DFT results

beta-cobalt aluminide | PBEsol | density of electronic states g(E) within roughly 0.2 eV on either side of the Fermi level: 0.440 states/eV per atom | average electron speed at the Fermi level: 3.118 10⁵ m/s
TaNb3V2C6 in C2/m, +1.6% uniaxial strain along [010] | PBEsol | unit-cell parameter a: 10.13 Å | unit-cell edge length b: 3.133 Å | unit cell dimension c: 8.686 Å | ρ: 8.440 g/cm^3 | avg. NN distance rNN: 2.136 Å | minimum first-shell distance around Nb: 2.171 Å
RbAlO2 in Fd-3m, +2.4% biaxial strain in the (001) plane | PET-OMAD-S (machine-learned potential) | volume: 17 Å³ per atom; vs lab value: unstrained RbAlO2 (Fd-3m): volume 15.47 Å³/atom (diffraction)
CoCuFePd in Pmmm, No. 47, biaxially strained by +3% in the (001) plane, cell otherwise fixed | EAM (force field) (remark: doubtful: it relaxed to a cell whose proportions differ from the given one's by over 8%) | E(ε) − E(0): 20.40 meV atom⁻¹ | ⟨σ∥⟩ (tension positive): 8.268 GPa
ordered InP0.5As0.5 in P-4m2, No. 115, -1% (100) biaxial strain | LDA | volume: 26 Å³ per atom
AuPd4 in R-3m, No. 166, cell parameters taken from AuAg4 | PBEsol | calculated energy band gap: 0.0 eV
GeSb4Si2 in P21/m, No. 11 | PBE+D3 (remark: doubtful: it includes the strain energy of another functional's geometry) | enthalpy of formation: 0.4 eV atom⁻¹
Na6Sn2Zn in C2/m, No. 12, -2.4% (010) biaxial strain | PBE+D3(BJ) | density of electronic states g(E) within roughly 0.2 eV on either side of the Fermi level: 0.084 states/eV per atom
N5Nb2Ta2V in C2/m, No. 12, pressure: 3 GPa | PBE | density of electronic states g(E) within roughly 0.2 eV on either side of the Fermi level: 0.477 states/eV per atom
CrNiP8 in P-31c | PBE | volume: 14 Å³ per atom
Cd2Hg3Se2Te3 in Imm2, No. 44, biaxially strained by +3% in the (001) plane, cell otherwise fixed | PBEsol | avg. NN distance rNN: 2.782 Å | minimum first-shell distance around Se: 2.724 Å | longest Se–neighbour distance in the first coordination sphere: 2.756 Å
ordered Ta0.5Nb0.5P in Pc, No. 7 | HSEsol | calculated energy band gap: 0.0 eV
AgAl in R-3m | r2SCAN | volume: 16 Å³ per atom
NbMo2S3Se3 in P3m1 | r2SCAN+D3(BJ) | volume: 19 Å³ per atom
alpha-beryllium sulphate | LAK | volume: 11 Å³ per atom; vs lab value: volume 11.59 Å³/atom (diffraction)
Pb2TiO4 in I4/mmm | MACE-MPA-0 (machine-learned potential) | volume: 14 Å³ per atom
TiSi4C5 in R3m | GFN1-xTB (tight binding) | lowest zone-center optical phonon frequency (negative if imaginary): 97.86 cm^-1
lead pyrovanadate in Fd-3m, No. 227 | PBE | ρ: 7.524 g/cm^3 | avg. NN distance rNN: 2.015 Å | unit-cell parameter a: 10.35 Å | average V-site bond length (6 nearest neighbors): 1.930 Å; vs lab value: Pb2V2O7 (chervetite, P21/c): density 6.49 g/cm³
Hf2N3Nb in P-3m1, No. 164 | SevenNet-l3i5 (machine-learned potential) | enthalpy of formation: -1.5 eV atom⁻¹
Ti4CN3 in C2/m | PET-OMat-S (machine-learned potential) | arithmetic mean of the Voigt and Reuss shear moduli: 172.5 GPa | E_VRH: 424.5 GPa
L21 Co2FeSi | PBEsol | unit-cell parameter a: 5.566 Å | ρ: 7.774 g/cm^3 | avg. NN distance rNN: 2.410 Å | minimum first-shell distance around Si: 2.410 Å | longest Si–neighbour distance in the first coordination sphere: 2.410 Å; vs lab value: a = 5.64 Å (bulk)
NbSe4V, 2D slab | PBEsol | calculated energy band gap: 0.0 eV
rock-salt HfC in Fm-3m | LDA | volume: 12 Å³ per atom
C2GaV in P63mc, No. 186 | RPBE | calculated energy band gap: 0.4 eV
H6LiPbTi in F-43m, No. 216 | PBEsol | net magnetization: 0.0 μB/atom
BaO9Pb2Ti3 in Cmmm, No. 65 | PBE (remark: doubtful) | electron band mass: 0.67 m0
Zr3TiO8 in I-42m | rSCAN | calculated energy band gap: 3.9 eV
BaHfO6Ti2 in P4/mmm, No. 123 | optB88-vdW (remark: doubtful: it includes the strain energy of another functional's geometry) | enthalpy of formation: -3.2 eV atom⁻¹
As4CdGeP2 in P-6m2, No. 187 | MACE-MPA-0 (machine-learned potential) | enthalpy of formation: 0.2 eV atom⁻¹
PdPtV6 in Pm-3, No. 200, biaxially strained by +1.5% in the (001) plane, cell otherwise fixed | PBEsol | density of electronic states g(E) within roughly 0.2 eV on either side of the Fermi level: 1.436 states/eV per atom | E(ε) − E(0): 9.575 meV atom⁻¹ | ⟨σ∥⟩ (tension positive): 7.529 GPa
SeTe2Zn3 in C2221, No. 20 | AM05 | electron band mass: 0.09 m0
Ga2InO6Sc in R3, No. 146, +0.75% (0001) biaxial strain | MACE-MPA-0 (machine-learned potential) | volume: 11 Å³ per atom